cubic Si4GeC3 in P-43m, neutral missing C atom (v_C), calculated in a cell of 32 atoms by PBEsol (remark: doubtful) => N(E) within ~0.4 eV of EF 0.051 states/eV per atom
chalcopyrite In0.5Ga0.5P, (110) slab, thickness t = 4.0 Å by HSE06@PBE => computed lowest direct band-gap energy E_dir 2.735 eV [measured: bulk In0.5Ga0.5P (alloy, F-43m): band gap 1.9 eV (295 K)]